When YScV2O8 (I-4, No. 82) is calculated with DFT-LDA, the formation energy is -3.29 eV/atom.
When Sr3BN3 (P4/mmm, No. 123) is calculated with GGA-PBEsol, the minimum optical phonon frequency ω_min at the Γ point (imaginary modes negative) is 69.69 cm⁻¹, the κ_l,avg (300 K) is 4.612 W/m·K, the in-plane (⊥ c) lattice thermal conductivity at 300 K is 5.360 W/m·K and the directionally averaged lattice thermal conductivity at 300 K without isotope scattering is 4.628 W/m·K.
When LiCu3 (Pm-3m, No. 221) is calculated with r²SCAN, the volume is 11.5 A^3/atom.
When MoNiAl2 (Fm-3m, No. 225) ((001) plane strained biaxially by +2%) is calculated with AM05, the minimum optical phonon frequency ω_min at the Γ point (imaginary modes negative) is 172.2 cm⁻¹.
When Ba6ZrSe8 (Fm-3m, No. 225) is calculated with GGA-PBEsol, the minimum optical phonon frequency ω_min at the Γ point (imaginary modes negative) is 44.46 cm⁻¹, the average electronic part of the relative permittivity is 5.587, the κ_l,avg (300 K) is 2.035 W/m·K, the directionally averaged lattice thermal conductivity at 300 K without isotope scattering is 2.049 W/m·K, the static refractive index n(0) averaged over directions is 2.364 and the birefringence n_∥ − n_⊥ relative to the optic axis is 0.000.
We ran evGW@r²SCAN on germanium disulfide (I-42d, No. 122) (at 4 GPa) and found that its calculated band-gap energy is 3.94 eV. Experimentally, GeS2 (amorphous) at ambient pressure has an optical gap of 3.2 eV (298 K, approximate).
We ran GGA-PBEsol on LiMgH3 (R3c) (+0.75% shear strain between [11-20] and [1-100]) and found that its strain energy per atom is 0.052 meV per atom and its shear stress is 0.243 GPa.
We ran HSE on CoPtF6 (R-3, No. 148) and found that its largest local magnetic moment (spin contribution) is 2.741 μ_B.
We ran r²SCAN+D3(BJ)-ATM on Rb2YScS4 (P2/m) and found that its volume is 25.5 A^3/atom.
When alpha-tin (+2% biaxial strain parallel to (111), zero out-of-plane strain) is calculated with optB88-vdW, the N(E) within ~0.2 eV of E_F is 0.119 states/eV per atom, the strain energy per atom is 7.659 meV per atom and the mean in-plane normal stress in the tension-positive convention is 1.627 GPa.
We ran vdW-DF-cx on CaHN (Pnma, No. 62) and found that its formation energy is -1.08 eV/atom.
When OsPt5 (Cmmm, No. 65) is calculated with PET-OMat-S (machine-learned potential), the minimum optical phonon frequency ω_min at the Γ point (imaginary modes negative) is 92.06 cm⁻¹.
We ran r²SCAN on Mg5ZnO6 (P-6m2, No. 187) and found that its volume is 11.0 A^3/atom.
When CoPdAgIn (Pmmm, No. 47) ([001]–[010] shear strain: +1.5%) is calculated with DFT-LDA (remark: doubtful: it relaxed to a cell whose proportions differ from the given one's by over 8%), the net spin moment is 0.21 μB/atom.
When Ti2Pt2S7Te (Cm, No. 8) is calculated with r²SCAN, the formation energy is -0.91 eV/atom.
When V4SnC2Se (P-6m2, No. 187) is calculated with GGA-PBEsol, the minimum optical phonon frequency ω_min at the Γ point (imaginary modes negative) is 85.76 cm⁻¹, the phonon contribution to the basal-plane electrical resistivity at 300 K is 25.84 micro-ohm cm, the phonon contribution to the c-axis resistivity at 300 K is 66.38 micro-ohm cm, the dimensionless electron–phonon coupling λ_el-ph is 0.443 and the average distance an electron travels between collisions at 300 K is 4.165 nm.
When AuCu2VSe4 (P-42m, No. 111) is calculated with r²SCANh, the calculated band-gap energy is 1.33 eV.
When Pb4SnS4Se (R-3m, No. 166) ((0001) plane strained biaxially by +1%) is calculated with HISS, the volume is 26.8 A^3/atom.
We ran HSE on scandium niobate (F-43m, No. 216) and found that its average electron effective mass is 0.98 m_e.
When In2ZnSiN4 (Pm, No. 6) is calculated with DFT-LDA (remark: doubtful: it includes the strain energy of another functional's geometry), the formation energy is -0.62 eV/atom.
We ran OFR2 on MoRuHg (I4mm, No. 107) and found that its formation energy is 0.27 eV/atom.
When CdIn2SnN4 (I-42m, No. 121) is calculated with HSE, the calculated band-gap energy is 0.60 eV.
We ran optPBE-vdW on SrMg2H6 (P-31m) and found that its shear modulus (VRH average) is 22.70 GPa, its VRH-averaged elastic modulus E is 56.86 GPa, its elastic stiffness constant C11 is 78.26 GPa, its elastic stiffness constant C12 is 23.59 GPa and its elastic stiffness constant C13 is 21.47 GPa.
When TiPt2Ge3 (Pm, No. 6) is calculated with PET-OMat-S (machine-learned potential), the minimum optical phonon frequency ω_min at the Γ point (imaginary modes negative) is 70.63 cm⁻¹.
When RbKSe6At2 (R3, No. 146) is calculated with GGA-PBEsol (remark: doubtful), the average electronic part of the relative permittivity is 6.387 and the static refractive index n(0) averaged over directions is 2.527.
We ran rVV10 on InAlS2 (Cm, No. 8) and found that its hole effective mass (harmonic mean over directions) is 0.428 m_e, its shear modulus (VRH average) is 14.16 GPa, its VRH-averaged elastic modulus E is 35.84 GPa, its isotropic Poisson ratio (VRH) is 0.265 and its speed of sound (longitudinal, polycrystalline) is 3.608 km s⁻¹.
We ran GGA-PBEsol on In4NSbPAs (Cm, No. 8) (uniaxial strain ∥ [010]: +0.75%) (remark: without LO-TO splitting) and found that its highest Γ-point phonon frequency is 489 cm⁻¹.
When Zn4SeS2Te (Cm, No. 8) (uniaxial strain ∥ [100]: +1.2%) is calculated with r²SCAN+D4, the calculated minimum direct band gap is 1.203 eV.
We ran GGA-PBEsol on C54-titanium disilicide ((100) plane strained biaxially by -1.6%) and found that its volume is 13.4 A^3/atom. As measured, unstrained TiSi2 (Fddd) has a volume of 14.14 Å³/atom (diffraction).
When Al3PAs2 (I-4m2, No. 119) ((001) plane strained biaxially by -1%) is calculated with GGA-PBEsol, the volume is 21.8 A^3/atom.
When W2N (P63/mmc) (+3% biaxial strain in the (10-10) plane) is calculated with r²SCAN (remark: without LO-TO splitting), the highest Γ-point phonon frequency is 520 cm⁻¹.
We ran GW (G0W0 from HSE06) on Ag2ZnSnS3Se (Cm) and found that its calculated band-gap energy is 1.41 eV.